Pt7 Rh2 Te8 (space group R-3m) was studied in r2SCAN+rVV10, where its mean atomic volume equals 22.2 A^3/atom.
Within r²SCAN, a (100)-oriented Hf1 Pt2 surface (space group Pnma) is found to have a specific surface energy of 1.90 J/m2.
Within r²SCAN, Mg1 Pt1 Tm1 (space group P-62m) is found to have a mass density of 10.51 g/cm3, a decomposition energy ΔE_d (compound minus competing phases) of -70 meV per atom and a N(E_F) of 0.66 per eV per atom.
Within RPBE, a (110)-oriented chalcopyrite CuAlS2 surface (space group I-42d) is found to have an E_ad of H using RPBE of 0.60 eV, a RPBE adsorption energy of CO of -0.47 eV and a H adsorption energy minus CO adsorption energy (RPBE) of 1.07 eV.
Within r²SCAN, LiSbO3 (space group Pnna) is found to have a net spin moment of 0.00 μ_B/atom.
Hf1 O6 Se2 (space group Pa-3) was studied in r²SCAN, where its net spin moment equals 0.00 μ_B/atom.
Within HSE, Cl2 Sr1 (space group P-421m) is found to have a calculated band gap of 6.63 eV. Measurements on Cl2 Sr1 (Fm-3m) find a band gap of 7.5 eV (Cl K and L2).
Within r²SCAN, B1 C4 P1 Si4 (space group R3m) is found to have a mass density of 3.14 g/cm3, a decomposition energy ΔE_d (compound minus competing phases) of 59 meV per atom and a cohesive energy (E_coh) of 6.15 eV per atom.
Ba1 Ca4 Te5 (space group R-3m) was studied in the study of doping limits (r2SCAN+rVV10, against HSE06's band edges), where its p-type doping limit above the VBM equals -0.76 eV, its n-type Fermi-level limit below E_C equals -1.06 eV and its larger of the doping-limit offsets E_C − E_lim(n) and E_lim(p) − E_V equals -0.76 eV.
OV⁰ in 3C-SiC with cap Ge+Ge+Ge at (−2, −2, +1.2)% strain was studied in VASP (PBE, k-mesh), where its zero-phonon line equals 1.236 eV, its Huang-Rhys factor S equals 1.70 and its inverse radiative decay rate equals 47.0 ns.
zinc-blende SiC(111) with 66.7% H and 33.3% Cl coverage on the C face was studied in GGA-PBEsol (remark: counted from the hydrogen-terminated face), where its induced surface stress equals 0.0610 N/m.
Within vdW-DF-cx, Se3 Ti1 (space group P21/m) is found to have a mean atomic volume of 20.6 A^3/atom.